Simulation summary

hybrid DFT (HSE06) run on orthorhombic SrGeOSe2 (P212121) finished: computed electronic band gap = 3.40 eV; vs measured: band gap = 3.16 eV (UV-vis diffuse reflectance)
hybrid DFT (HSE06) run on tetragonal PbBiO2I (I4mm) finished: computed electronic band gap = 2.63 eV; vs measured: PbBiO2I (I4/mmm): band gap = 1.9 eV
r²SCAN+U run on brannerite-type ZnV2O6 (C2/m) finished: computed electronic band gap = 2.64 eV; vs measured: band gap = 2.09 eV (powder, diffuse reflectance)
hybrid DFT (HSE06) run on triclinic Li2Fe3F8 (P-1) finished: computed electronic band gap = 3.82 eV
hybrid DFT (HSE06) run on triclinic Ca4MgAl2Si3O14 (P1) finished: computed electronic band gap = 6.03 eV
hybrid DFT (HSE06) run on monoclinic OsSbSe (P21/c) finished: computed electronic band gap = 1.79 eV
PBE0 run on tetragonal Hf2ZrGeO8 (I-42m) finished: computed electronic band gap = 6.81 eV
DFT (r2SCAN) run on orthorhombic Zr5Si2As2 (Cmce) finished: computed electronic band gap = 0.00 eV
hybrid DFT (HSE06) run on monoclinic CuGaSeS (Cc) finished: computed electronic band gap = 1.73 eV; vs measured: CuGaSeS (I-42d): band gap = 2.08 eV (experimental value quoted from Samanta)
HSEsol run on tetragonal Tl2SeCl4 (P4/mmm) finished: computed electronic band gap = 2.67 eV
hybrid DFT (HSE06) run on orthorhombic Nb2O5 (Cmmm) finished: computed electronic band gap = 2.87 eV; vs measured: Nb2O5 (phase not stated): band gap = 3.4 eV (approximate)
DFT (r2SCAN) run on rhombohedral CaNi4O8 (R-3m) finished: computed electronic band gap = 0.31 eV